Calculated properties

monoclinic Pb$_6$CdSnSe$_8$ [P2/m], -0.5% uniaxial strain parallel to [100] / r2SCAN / calculated band gap: 0.34 eV
Pb3O4 [Pbam], +0.5% uniaxial strain along [100] / HSE06 / calculated band gap: 2.06 eV; vs measured: unstrained Pb3O4 (P42/mbc): band gap = 2.1 eV (powder, optical)
NaSrSb [P63/mmc], +1% uniaxial strain along [1-100] / LDA / calculated band gap: 0.00 eV
cuprite (Cu$_2$O), applied [110]–[001] shear of +4.5% / r2SCAN / calculated band gap: 0.75 eV; vs measured: unstrained Cu2O (Pn-3m): band gap = 2.16 eV
rhombohedral BaCa$_2$Zn$_2$CdSn [R3m] / PBEsol / calculated band gap: 0.00 eV
C22H10Cl4N2 [P-1] / sX-LDA / calculated band gap: 1.68 eV
AgAlSiTe4 [I-4], +0.8% uniaxial strain along [001] / LAK / calculated band gap: 1.73 eV
A15 Mo3Al [Pm-3n], +2% uniaxial strain along [111] / SG4 / calculated band gap: 0.00 eV; vs measured: unstrained Mo3Al (A15, Pm-3n): band gap = 0 eV (a metal, no gap)
trigonal Cd$_5$HgSe$_4$Te$_2$ [P3m1] / PBEsol / calculated band gap: 0.00 eV
MgFeC2O6 [R-3] / PBEsol / calculated band gap: 0.00 eV
cubic Ag$_2$ReCl$_6$ [Fm$\bar{3}$m] / HSE12 / calculated band gap: 2.60 eV
monoclinic Bi$_3$SbS$_3$ [P2$_1$/m], (100) biaxial strain, ε = +2% / revM06 / calculated band gap: 2.23 eV